We ran r2SCAN+rVV10 on ThCu2P2 (space group P-3m1) and found that its V/N is 17.9 Å^3/atom. As measured, ThCu2P2 (P-3m1) has a volume of 18.18 Å³/atom (diffraction).
We ran DFT-r2SCAN on Ca5Tc6O24 (space group C2) and found that its V/N is 13.5 Å^3/atom.
When P on Ge's site in BaGe2 (space group Pnma) is calculated with the study of a defect (r2SCAN, against HSE06's band edges), the defect formation energy at mid-gap under the most favorable growth conditions is 0.37 eV.
When a (11-22)-oriented surface of Zr5Sb3O (space group P63/mcm) is calculated with DFT-r2SCAN, the work function Φ is 3.74 eV.